* trigonal Sn$_2$PtS$_3$Se$_3$ (P3m1), +1.6% biaxial strain in the (0001) plane: MACE-MPA-0+D3(BJ) (machine-learned potential) energy relative to the unstrained cell 5.429 meV/atom, mean in-plane stress, positive in tension 2.332 GPa
* rhombohedral COS (carbon oxysulfide) (R3m): HSE06+D3 calculated band gap 6.2 eV
* anosovite-type tantalum(V) nitride, +1.5% uniaxial strain along [100]: PET-OMAD-S (machine-learned potential) volume 13 Å³ per atom [measured: unstrained Ta3N5 (Cmcm): volume 12.82 Å³/atom (diffraction)]
* CoSnNi6 (P4/mmm): DFT (PBEsol) energy of formation -0.1 eV per atom
* monoclinic FeOCl (ferric oxychloride) (P2/c): rVV10+SOC largest spin moment on one atom 3.583 μB, largest orbital moment on one atom, in size 0.031 μB
* AlSbSe (P21/m): TM (remark: doubtful: it includes the strain energy of another functional's geometry) energy of formation -0.4 eV per atom
* Ca4HfPtO8 (P2/m), -4.5% biaxial strain in the (010) plane: r2SCANh calculated smallest direct gap 2.261 eV, median energy of the optical transitions 9.601 eV
* cubic TaW$_2$Rh (Fm$\bar{3}$m): DFT (r2SCAN) energy of formation 0.2 eV per atom
* In2Al4As5Sb (P3m1): PET-OMAD-S (machine-learned potential) energy of formation -0.3 eV per atom
* hexagonal ScHfN (P$\bar{6}$m2), at 10 GPa: DFT (LDA) density of states within about 0.2 eV of the Fermi level 0.368 states/eV per atom
* tetragonal Ac$_2$HfN$_2$Te$_2$ (I4/mmm): DFT (PBEsol) transverse speed of sound in a polycrystal 2.386 km/s, elastic Debye temperature 276.4 K
* tetragonal Mn$_3$Fe$_7$Ni$_2$Pd$_2$ (P4mm): SevenNet-l3i5 (machine-learned potential) (remark: without LO-TO splitting) top optical phonon 309 cm⁻¹
* monoclinic SbSe$_2$ (C2/m), +3% biaxial strain in the (001) plane: HSE06+D3 volume 30 Å³ per atom
* AgAlTe2 (I-42d), -1.5% biaxial strain in the (100) plane: r2SCAN-L calculated smallest direct gap 1.579 eV [measured: unstrained AgAlTe2 (chalcopyrite, I-42d): band gap 2.27 eV (direct)]
* tetragonal WOs$_2$Ni (P4/mmm): DFT (PBEsol) energy of formation 0.0 eV per atom
* hexagonal Co$_4$RhNi (P$\bar{6}$m2): HSEsol volume 12 Å³ per atom